Computed values

compound, space group, case, theory, remark, volume [Å³/atom], experiment
C15 ZrV2, Fd-3m, (001) in-plane biaxial strain of -1.2%, r2SCAN meta-GGA, -, 16.5, unstrained ZrV2 (Fd-3m): volume = 17.01 Å³/atom (diffraction)
FeTi2S2Se2, C2/m, under 20 GPa pressure, DFT (PBEsol), -, 13.7, -
ThRu2Pb2, I4/mmm, -, DFT (PBEsol), -, 22.4, -
ZnPbSn2O6, Cm, -, PET-OMat-S (machine-learned potential), -, 17.0, -
TlSe-type InGaSe2, I4/mcm, (110) in-plane biaxial strain of +1.5%, DFT (PBEsol), -, 25.0, -
PbSiGe2, P3m1, at 6 GPa, PET-MAD-S 1.6 (machine-learned potential), -, 24.1, -
potassium tetrafluoroaurate, I4/mcm, -, DFT (PBE), -, 18.6, volume = 17.01 Å³/atom (diffraction)
HfGeSiS6, P2, -, DFT-LDA, doubtful: it relaxed to a cell whose proportions differ from the given one's by over 8%, 29.6, -
Co2NiSi6, Fmmm, -, MACE-MPA-0 (machine-learned potential), -, 13.1, -
BaAu4S6, R-3m, -, DFT (PBE), -, 33.9, -
PbCdSSe, P3m1, -, PBE+D3(BJ), -, 28.7, -
wurtzite InN, P63mc, -, optB88-vdW, -, 16.3, volume = 15.39 Å³/atom (diffraction)